With PET-OMAD-S (machine-learned potential), we obtain for WSiAs in #129 a volume of 15.1 Å³/atom.
With Stillinger-Weber (force field), we obtain for Cd4Hg2STe5 in #156 (-2% uniaxial strain parallel to [0001]) a volume of 31.9 Å³/atom.
Calculations on ZrMoCN in #156 (+3% uniaxial strain parallel to [0001]) with DFT-PBEsol yield a volume of 11.4 Å³/atom.
As measured, unstrained CoFe (Pm-3m) has a volume of 11.66 Å³/atom (diffraction). Calculations on CoFe in #65 (+3% uniaxial strain parallel to [100]) with MEAM (force field) yield a volume of 11.5 Å³/atom.
Experiment gives CdAl2S4 (I-4) at ambient pressure a volume of 22.82 Å³/atom (diffraction). With DFT-PBE, we obtain for thiogallate-type CdAl2S4 (external pressure of 4 GPa) a volume of 21.3 Å³/atom.
Calculations on Co5Pt3Pd2 in P2/m (spins ferromagnetic) with DFT-PBEsol yield a volume of 12.8 Å³/atom.
With DFT-PBEsol, we obtain for Co6GeSi5 in Pmm2 (-2.25% uniaxial strain along [001]) a volume of 11.0 Å³/atom.
Calculations on CoCuSnBi in P3m1 with rSCAN yield a volume of 18.7 Å³/atom.
With DFT-PBEsol, we obtain for Ga2AlP2Sb in #156 a volume of 22.9 Å³/atom.
As measured, CuCo2S4 (Fd-3m) has a volume of 15.14 Å³/atom (diffraction). With DFT-PBE, we obtain for CuCo2S4 in #227 a volume of 15.2 Å³/atom.
With r2SCAN+D3(BJ)-ATM, we obtain for Ga4ScAlN6 in #8 (-3.6% uniaxial strain parallel to [001]) a volume of 11.4 Å³/atom.
Calculations on SiCO4 in #3 (+3% isotropic strain within the (001) plane) with SevenNet-0 (machine-learned potential) yield a volume of 10.4 Å³/atom.
Experiment gives unstrained HgV2P4O14 (P-1) a volume of 12.29 Å³/atom (diffraction). With AM05, we obtain for HgV2P4O14 in #2 (-2% isotropic strain within the (010) plane) (remark: doubtful) a volume of 11.8 Å³/atom.
With TPSS, we obtain for CdZn2S3 in #156 a volume of 21.7 Å³/atom.
With DFT-PBE, we obtain for Mg6S3Te2Se in P31m (+0.5% biaxial strain in the (0001) plane) a volume of 27.3 Å³/atom.
With PBE+D4, we obtain for ordered InTe0.5Se0.5 in #8 (-0.8% uniaxial strain parallel to [100]) a volume of 32.5 Å³/atom.